We ran phonons alone in r2SCAN, at 300 K on Sc5Zr3N8 [#166] and found that its electron λ_mfp (300 K, r2SCAN, any SOC correction applied) is 11.3 nm and its phonon contribution to the electrical resistivity at 300 K at the r2SCAN level, with any spin-orbit coupling (SOC) correction included is 11.79 uOhm cm.
We ran r²SCAN on La3SbO7 [#63] and found that its average volume per atom is 15.0 Å³/atom.
We ran r²SCAN on NaGaO2 (sodium metagallate) [#33] and found that its r2SCAN-calculated ε_inf is 2.90.
We ran HSE on scheelite-type CaMoO4 [I41/a] and found that its calculated Eg is 5.07 eV. In experiments on CaMoO4 (I41/a), the band gap is 4.5 eV (tetragonal scheelite, single crystal, optical absorption).
When the (11-1) surface of Na2AlSn(PO4)3 [Cc] is calculated with r²SCAN (remark: may be polar), the γ_surf is 0.84 J/m².
We ran r²SCAN on AlTa4Te8 [#216] and found that its formation energy per atom is -0.43 eV atom⁻¹.
When Ruddlesden-Popper Sr3Cr2O7 is calculated with r²SCAN, the calculated Eg is 0.00 eV.
When ZnIn2SiN4 (112) [#121] is calculated with r²SCAN (remark: may be polar), the γ_surf is 2.24 J/m².
We ran r2SCAN+rVV10 on the (10-10) surface of Mg(OH)Cl (magnesium hydroxide chloride) [#186] and found that its ionization energy is 7.53 eV.
When Y2RuOs3 [P63/mmc] is calculated with r²SCAN, the crystal density is 13.18 g/cm³, the energy relative to competing phases is -9 meV per atom, the cohesive energy per atom is 6.82 eV atom⁻¹ and the DOS(EF) is 0.97 per eV per atom.
When PrScGe [#139] is calculated with r2SCAN, from the optical spectrum, the intraband plasma energy ħω_p is 2.18 eV.
We ran r²SCAN on FeAl3Si2 [#60] and found that its shear modulus is 90 GPa and its E-modulus is 217 GPa.
We ran Boltzmann equation in r2SCAN, with Ga's mass set to 27 on Gd3GaO6 [#36] (temperature: 300, mass of: Ga, mass: 27.0) (remark: without scattering by spins) and found that its directionally averaged κL at 300 K from the r2SCAN phonon BTE with one element's mass altered is 5.08 W/m·K, its lattice thermal conductivity along the most conductive direction at 300 K (BTE, r2SCAN, atomic mass of one element changed) is 6.23 W/m·K, its κ_lat along the lowest-conductivity axis (T = 300 K, BTE, r²SCAN, mass of one atomic species changed) is 4.15 W/m·K, its r2SCAN-BTE phonon thermal conductivity anisotropy factor (highest/lowest direction) at 300 K after changing the atomic mass of one element is 1.50, its isotopically pure average lattice thermal conductivity at 300 K (r2SCAN, BTE, one element's mass changed) is 5.10 W/m·K and its κL along a at 300 K (BTE, r2SCAN, one element's mass modified) is 4.85 W/m·K.
We ran r2SCAN+rVV10 on BiSbSeBr [#166] and found that its average volume per atom is 32.5 Å³/atom.
We ran r2SCAN+U on ZnMnSi2O6 [#14] and found that its shear modulus is 52 GPa and its E-modulus is 132 GPa.
We ran r²SCAN on Ti4WC5 [#87] and found that its width of the spectral range with hyperbolic behavior is 0.00 eV, its chroma C* is 6, its L* is 69.6, its redness (a*) is -1, its CIELAB b* is -6 and its minimum plasma frequency over polarization directions is 4.50 eV.